DFT results

We ran DFT-PBEsol on orthorhombic CaNbO3 (Imma, #74) and found that its speed of sound (shear waves, polycrystal) is 3.879 km s⁻¹ and its θD from the mean sound velocity is 562.1 K. We ran DFT (r2SCAN) on orthorhombic Fe4BiAs (Imma, #74) and found that its average volume per atom is 16.1 Å^3/atom. When AlN (Fm-3m) is calculated with hybrid DFT (HSE06), the computed minimum direct energy gap is 7.333 eV. In experiments on AlN (F-43m), the smallest direct gap is 5.93 eV (film, spectroscopic ellipsometry). When CaMg2La (Fm-3m) is calculated with hybrid DFT (HSE06), the computed Eg is 0.00 eV. When tetragonal Ga4NP2As (P-4m2, #115) is calculated with AM05, the average volume per atom is 18.2 Å^3/atom. When PdCuZnAl (F-43m) is calculated with DFT-PBEsol, the ΔEf is -0.46 eV/atom. When tetragonal Ba2MgO2I2 (I4/mmm, #139) is calculated with LAK, the electron band mass is 1.16 m_0. We ran hybrid DFT (HSE06) on NaCl-type MgSe (uniaxial strain ∥ [111]: -2.25%, transverse dimensions constant) and found that its computed minimum direct energy gap is 3.568 eV. Experiment gives unstrained MgSe (zincblende, F-43m) a band gap of 4.0 eV. When Ge2BiAsSe5 (Cm) is calculated with DFT (r2SCAN), the lowest q = 0 optical phonon frequency ν_opt (minus sign if imaginary) is -96.20 1/cm. We ran DD-r2SCANH on rhombohedral ordered Mg0.4Zn0.6Se (R3m, #160) and found that its computed Eg is 3.23 eV. When tetragonal NiPdZn2As2 (P-4m2, #115) (uniaxial strain ∥ [100]: +1.5%) is calculated with BEEF-vdW, the D(E) averaged from about 0.2 eV below to about 0.2 eV above EF is 0.363 states/eV per atom, the E(ε) − E(0) is 0.407 meV per atom and the stress along the uniaxial loading direction (positive for tension) is 0.796 GPa. We ran hybrid DFT (HSE06) on hexagonal TiAs (P63/mmc, #194) (uniaxial strain ∥ [11-20]: +4.5%, transverse dimensions constant) and found that its D(E) averaged from about 0.2 eV below to about 0.2 eV above EF is 0.340 states/eV per atom, its E(ε) − E(0) is 19.87 meV per atom and its stress along the uniaxial loading direction (positive for tension) is 8.372 GPa.